Compound & Space group & Case & Functional & Remark & Result & observed \\
\hline
stillwellite-type PbBPO5 & - & - & mBEEF & - & mean atomic volume 12 A^3/atom & volume = 11.55 Å³/atom (diffraction) \\
Pd2PtCd2S8 & C2/m & - & SG4 & doubtful & direction-averaged hole mass mh (harmonic mean) 2.394 m_e & - \\
ScNiZnAl & F-43m & - & DFT (r2SCAN) & - & density 5.563 g/cc; average nearest-neighbor distance ⟨dNN⟩ 2.668 Å; lattice constant a 6.163 Å; average nearest-neighbor distance at the 8-coordinate Ni site 2.668 Å & - \\
Cu2B2S3Se & Pc, #7 & uniaxial [100] strain of -1.5% & hybrid DFT (HSE06) & - & photon energy at which the absorption coefficient reaches 10 μm⁻¹ 3.747 eV; reflectance at 589 nm 23.37 %; 589 nm refractive index 2.872; optical extinction coefficient at a wavelength of 589 nm 0.000; 193 nm refractive index 2.122; optical extinction coefficient at a wavelength of 193 nm 1.536 & - \\
AsSb2Te4 & R-3m & - & r2SCAN+rVV10 & - & mean atomic volume 30 A^3/atom & - \\
Pd3MnZr4 & P4/mmm, #123 & - & BEEF-vdW & - & E_f -0.5 eV/atom & - \\
Mg3Ni6V2Ta & Cmmm, #65 & - & DFT (PBEsol) & - & bulk modulus K 136 GPa & - \\
Fe5Al3 & Cmmm & - & MEAM (force field) & - & wavenumber of the lowest-lying optical phonon at the Brillouin zone centre (negative if imaginary) -124.4 cm^-1 & - \\
Ni8Co2Ir & C2/m, #12 & - & PET-OMat-S (machine-learned potential) & - & shear modulus (VRH average) 96.39 GPa; VRH-averaged elastic modulus E 249.4 GPa; Hill-averaged Poisson ratio 0.294; longitudinal acoustic velocity (polycrystalline average) 5.602 km s⁻¹; transverse acoustic velocity vT in polycrystalline form 3.028 km s⁻¹; Debye temperature (elastic) 449.8 K & - \\
BiBr3 & P21/c, #14 & uniaxial [010] strain of +0.5% & vdW-DF2 & - & strain energy 0.058 meV atom⁻¹; applied uniaxial stress (σ > 0 for tension) 0.095 GPa & - \\
Ni2Fe3 & P4/mmm, #123 & uniaxial [100] strain of -0.8% & DFT (r2SCAN) & - & net magnetization 2.0 μB/atom & unstrained Fe0.6Ni0.4 (alloy, Fm-3m): saturation moment per atom = 1.82 μB \\
AgGaS2 & P3m1 & +3% uniaxial strain along [11-20], other dimensions held & DFT-LDA & doubtful & direction-averaged hole mass mh (harmonic mean) 0.543 m_e & - \\